* InO2Sc3 (Pmmn), point defect Cd_{In}, site fraction 1/4: PET-OMat-S (machine-learned potential) substitution energy E_sub 0.35 eV
* HfIr4Sb4Zr3 (P-42m): PET-OMat-S (machine-learned potential) Debye temperature (elastic) 287.7 K
* W4TeS7 (Pm): r2SCAN+rVV10 (remark: doubtful: it includes the strain energy of another functional's geometry) heat of formation -0.72 eV/atom
* cubic barium stannate (Pm-3m): CHGNet 0.3.0 (machine-learned potential) G_VRH 53.75 GPa, E_Hill 140.2 GPa, isotropic Poisson ratio (VRH) 0.304, longitudinal wave speed c_L in a polycrystal 5.270 km/s, transverse elastic wave velocity in the polycrystal 2.796 km/s, Debye temperature (elastic) 379.9 K [observed: shear modulus 99.9 GPa (ceramic, 298 K, 95% dense), Young's modulus 244 GPa (cubic, ceramic), Poisson's ratio 0.221 (polycrystal, 95% dense, ultrasonic pulse-echo), longitudinal speed of sound 6150 m/s, or 6.15 km/s (cubic, single crystal, 298 K), transverse speed of sound 3.81 km/s (at 95% of the theoretical density, at room temperature, by ultrasonic pulse-echo, on a sintered polycrystal), Debye temperature 522 K (polycrystal, 95% dense, from elastic constants, ultrasonic pulse-echo sound speeds)]
* Br2Cl6Cs3Ge2Rb (Amm2): DFT-PBEsol calculated bandgap energy 1.42 eV
* In3Pd12Sn (P4/mmm): r2SCAN+SOC density of states N(E) averaged over approximately E_F ± 0.4 eV 0.668 states/eV per atom
* AgGeRhS4 (Imma), point defect Sb_{S} (next to 1 Ag, 1 Ge and 2 Rh), site fraction 1/16: r2SCAN+D3(BJ)-ATM (remark: doubtful) total spin magnetic moment of the cell 0.165 Bohr magnetons, largest local spin magnetic moment μ_spin 0.023 Bohr magnetons
* Zr2CrIr2CuAl2 (P-4m2), Mn substituting for Ir (site 2 of 2), 1 in 8: DFT-PBEsol substitution energy E_sub 1.60 eV
* Au3KSn3 (Pmmn): DFT-HSE06 density of states N(E) averaged over approximately E_F ± 0.4 eV 0.294 states/eV per atom
* Mo13NbTa2 (P4/mmm): HISS (remark: doubtful) density of states N(E) averaged over approximately E_F ± 0.4 eV 0.336 states/eV per atom
* α-sodium cobalt oxide, (11-20) face, 8.7-Å-thick slab: DFT-HSE06 total magnetic moment per atom 0.33 Bohr magnetons per atom
* AsBi6Sb3Se4 (P1): DFT (LDA) density of states N(E) averaged over approximately E_F ± 0.4 eV 0.321 states/eV per atom